DFT results

tetragonal Ag$_{2}$HgI$_{4}$, (001) in-plane biaxial strain of -1.2% | HSE06@PBE | computed band gap 2.2 eV; vs experiment: Ag2HgI4 (I-4): band gap 2.45 eV (nanostructure, diffuse reflectance)